At the AM05 level, ScSnSe₂I (I4̄m2) shows a hole effective mass (harmonic mean over directions) of 0.209 m_e.
According to rev-vdW-DF2, B2NP (Pmm2) has an atomic volume of 12.4 Å³ per atom.
At the DFT-PBE level, TaVSe₅ (I4mm) (at 1.5 GPa) shows an electronic density of states near the Fermi level (within about 0.2 eV) of 0.625 states/eV per atom, a spin polarization around the Fermi energy of 18.05 % and a highest spin magnetic moment among all atomic sites of 0.492 Bohr magnetons.
At the rev-vdW-DF2 level, MgZnSn₂H₆ (Amm2) shows a formation energy from the elements of 0.27 eV atom⁻¹.
At the AM05 level, IrCo₃ (Pm3̄m) shows a theoretical band gap of 0.00 eV.
At the LDA (VWN) level, SnTiTe₄ (P3̄m1) shows an electronic density of states near the Fermi level (within about 0.2 eV) of 0.559 states/eV per atom.
At the DFT-PBEsol level, AgLiTa2S6 (Cmmm) shows an electronic density of states near the Fermi level (within about 0.2 eV) of 0.205 states/eV per atom.
At the DFT-PBE level, TiN (+2% uniaxial strain along [001], other dimensions held) shows an electronic density of states near the Fermi level (within about 0.2 eV) of 0.436 states/eV per atom, a mean Fermi velocity ⟨vF⟩ of 6.857 10⁵ m/s, an energy relative to the unstrained structure of 6.305 meV atom⁻¹ and a uniaxial normal stress (compression negative) of 10.32 GPa.
As measured, AlP (F-43m) has a Debye temperature of 687 K (300 K). According to PET-OMAD-S (machine-learned potential), B3 AlP has a transverse elastic wave velocity in the polycrystal of 4.271 km s⁻¹ and a Debye temperature (elastic) of 517.9 K.
According to PET-OMat-S (machine-learned potential), MnFe2Ni9 (P4/mmm) has an atomic volume of 11.1 Å³ per atom.
Experimentally, InSb (sphalerite, F-43m) has a band gap of 0.17 eV (300 K, direct). At the PBEsol0 level, wurtzite InSb shows a theoretical direct gap Eg,dir of 0.620 eV.
At the DFT-PBEsol level, Sc₂GaN₃ (Cm) shows an atomic volume of 12.6 Å³ per atom.
According to PET-MAD-S 1.6+D3(BJ) (machine-learned potential), In3GaTe2S2 (P3m1) has an atomic volume of 29.4 Å³ per atom.
According to PET-OMAD-S+D3(BJ) (machine-learned potential), Cs2PbSnI6 (Pmc21) has an atomic volume of 39.7 Å³ per atom.
According to DFT-PBEsol, LuNbO₄ (P4̄m2) (at 4 GPa) has a hole effective mass (harmonic mean over directions) of 1.436 m_e.
Experiment gives Cs2O (R-3m) a = 4.28 Å (C19 (CdCl2 type)) and a density of 4.65 g/cm³ (hexagonal, 298 K). At the DFT (r2SCAN) level, anti-CdCl2-type Cs₂O shows a cell length a of 4.204 angstrom, a unit-cell edge length c of 20.21 angstrom, a volumetric mass density of 4.539 g/cm^3, a mean nearest-neighbour (NN) spacing of 2.860 angstrom, a distance from oxygen to the closest atom in its first coordination shell of 2.860 angstrom and a maximum first-shell bond length around oxygen of 2.860 angstrom.
According to DFT-PBEsol, FeB (Pnma) (+2% biaxial strain in the (010) plane) has a maximum first-shell bond length around iron of 2.167 angstrom and an ε⊥ (normal to the (010) plane) of -2.079 %.
According to DFT-PBEsol, MnFe2 (Cmme) has a formation energy from the elements of 0.04 eV atom⁻¹.
According to DFT-PBEsol, YGaAlN₃ (Imm2) (+2.4% biaxial strain in the (001) plane) has a cell length a of 3.150 angstrom, a lattice parameter b of 4.696 angstrom, a unit-cell edge length c of 9.143 angstrom, a volumetric mass density of 5.590 g/cm^3, a mean nearest-neighbour (NN) spacing of 2.107 angstrom and a distance from yttrium to the closest atom in its first coordination shell of 2.313 angstrom.
According to DFT-PBEsol, Al₂MoO₆ (P3̄1m) has a compression modulus of 249 GPa.
At the LAK level, SnSi2Ge3 (Cm) (Cm order) shows an atomic volume of 24.7 Å³ per atom.
As measured, ZnAu (Pm-3m) has a volume of 15.48 Å³/atom (diffraction). According to DFT-PBEsol, B2 ZnAu (Pm-3m) has an atomic volume of 15.3 Å³ per atom.
At the DFT-PBEsol level, RbHgSe (Cmcm) shows an electronic density of states near the Fermi level (within about 0.2 eV) of 1.134 states/eV per atom.
At the revPBE level, SrCaHf₂O₆ (Imm2) (remark: doubtful: it includes the strain energy of another functional's geometry) shows a formation energy from the elements of -3.14 eV atom⁻¹.